DFT results

Crystal & Space group & System & measured & Theory & Remark & Result \\
\hline
Tl$_{2}$PbI$_{2}$Cl$_{2}$ & Cm, No. 8 & - & - & AM05 & - & E$_{f}$ -0.84 eV/atom \\
Sn6SiO8 & F-43m & at 10 GPa & Sn6SiO8 (P63mc) at ambient pressure: volume 18.77 Å³/atom (diffraction) & DFT (PBEsol) & - & mean atomic volume 15.5 Å3/atom \\
Cs$_{2}$SCl$_{6}$ & Fm$\bar{3}$m, No. 225 & - & - & r2SCAN meta-GGA & without LO-TO splitting & highest-frequency Γ mode without LO–TO splitting 332 cm^-1 \\
InGaAl4P2Bi4 & #8 & - & - & HISS+SOC & - & calculated VBM–CBM gap 0.31 eV \\